Simulation summary

GW (G0W0 from r²SCAN) predicts that AgFeS2 (I-42d) has a calculated band gap of 1.6 eV. Measurements on AgFeS2 (I-42d) find a band gap of 0.88 eV (nanostructure, optical measurements on nanowire ensembles).
r2SCAN predicts that epsilon-Ag<sub>2</sub>V<sub>4</sub>O<sub>11</sub> has a calculated band gap of 0.8 eV. When Ag2V4O11 (C2/m) is measured, the band gap is 2.0 eV (nanostructure, diffuse reflectance).
HSE06 gives Li5Ni4AlO10 (P1) a calculated band gap of 2.2 eV.
HSE06 gives CsNaSiH6 (P312) a calculated band gap of 3.0 eV.